We ran PET-OMat-S (machine-learned potential) on Mg3Hf2ZrN6 in C2/m and found that its Debye temperature from elastic constants is 603.8 K.
When Ga on the Cd site (Ga(Cd)) in cadmium zinc telluride CdZn3Te4 in P1 (1 in 4) is calculated with DFT-LDA (remark: doubtful: it includes the strain energy of another functional's geometry), the energy of substitution is 0.66 eV.
We ran HSE12 on the barium palladium phosphide BaPdP in I4_1md and found that its near-Fermi-level density of states (DOS, window half-width ≈ 0.2 eV) is 0.431 states/eV per atom.
When the (010) surface of Ba2SnBi2 in Immm (11.1 Å film) is calculated with r2SCAN+D3(BJ), the WF is 3.63 eV.
We ran SevenNet-l3i5 (machine-learned potential) on the KCuFCl2(100) surface in I4/mcm (10.5 Å film) and found that its surface energy is 0.12 J m-2.
We ran MVS on the B2 zirconium cobalt(110) surface (11.1 Å film) (remark: not the ground state) and found that its WF is 3.91 eV.
We ran HSE06 hybrid DFT on cobalt monoboride in Cmcm and found that its volume per atom is 7.5 Å³ per atom. Experiment gives CoB (Pnma) a volume of 7.86 Å³/atom (diffraction).
We ran DFT (PBEsol) on the (001) surface of beta-BiFeO3 in Pnma (5.4 Å film) (remark: not the ground state) and found that its electron affinity is 3.67 eV.
When a neutral Ba monovacancy (V(Ba)) (next to 10 Ba and 2 La) in Ba-La compound Ba8La in I4/mmm (27-atom cell) is calculated with HSE06 hybrid DFT, the near-Fermi-level density of states (DOS, window half-width ≈ 0.4 eV) is 1.448 states/eV per atom.
When ZrIn2 in I41/amd is calculated with HSE06 hybrid DFT, the near-Fermi-level density of states (DOS, window half-width ≈ 0.4 eV) is 0.316 states/eV per atom.
We ran HSE06 hybrid DFT on Cu on the Mn site (Cu(Mn)) in uranium manganese oxide UMnO4 in Imma (1 in 4) (remark: doubtful) and found that its theoretical largest spacing between adjacent energy levels near the Fermi level is 0.235 eV, its theoretical highest occupied to lowest unoccupied eigenvalue gap is 0.000 eV, its cell spin magnetic moment is 14 μB and its largest local spin magnetic moment μ_spin is 4.357 μB.
When S on the Se site (S(Se)) in yttrium fluoroselenide in Pnma (1 in 8) is calculated with HSE06 hybrid DFT, the theoretical largest spacing between adjacent energy levels near the Fermi level is 3.403 eV and the theoretical highest occupied to lowest unoccupied eigenvalue gap is 3.403 eV.